Simulation summary

## Al2SnTe (space group I-42d)
DFT-r2SCAN results
heat of formation: -0.16 eV atom⁻¹

## LaOI (space group P4/nmm)
HSE06+D3 results
calculated band gap: 4.41 eV
measured: optical gap 4.82 eV (powder, diffuse reflectance edge)